{"compound": "monoclinic Y4Hf3ZrPb4 intermetallic", "space_group": "No. 12", "method": "DFT-HSE06", "calculated band gap [eV]": 0.00}
{"compound": "rhombohedral InGa3P3Sb", "space_group": "No. 160", "method": "PET-OMAD-S (machine-learned potential)", "energy of formation [eV per atom]": -0.23}
{"compound": "trigonal NiAuPb2 intermetallic", "space_group": "No. 164", "system": "biaxial ε∥ = -3.6%, (10-10) plane", "method": "DFT-PBEsol", "remark": "doubtful", "energy relative to the unstrained cell [meV/atom]": 22.28}
{"compound": "tetradymite (Bi2Te2S)", "space_group": "No. 166", "system": "uniaxial strain ε = -1% along [11-20]", "experimental value": "unstrained Bi2Te2S (R-3m): band gap = 0.22 eV (polycrystal, from the Seebeck coefficient against temperature)", "method": "DFT (LDA)", "calculated smallest direct gap [eV]": 0.284}
{"compound": "rhombohedral Ga3Al2P2Sb3", "space_group": "No. 160", "system": "+6.75% shear, axes [11-20] and [1-100]", "method": "r2SCAN+rVV10", "energy relative to the unstrained cell [meV/atom]": 15.42, "shear stress [GPa]": 2.748}
{"compound": "TiNiGe", "space_group": "P-62m", "system": "on the lattice of TiPdGe", "method": "SOGGA", "density of states within about 0.2 eV of the Fermi level [states/eV per atom]": 0.698}
{"compound": "tetragonal In3BP4", "space_group": "No. 115", "method": "GFN1-xTB (tight binding)", "shear modulus (Hill average) [GPa]": 25.99, "Young's modulus (Hill average) [GPa]": 70.45, "elastic constant C11 [GPa]": 112.0, "elastic constant C12 [GPa]": 53.13, "elastic constant C13 [GPa]": 69.71, "elastic constant C33 [GPa]": 128.0}
{"compound": "Cu7Sn", "space_group": "Fm-3m", "method": "DFT-HSE06", "bulk modulus [GPa]": 118}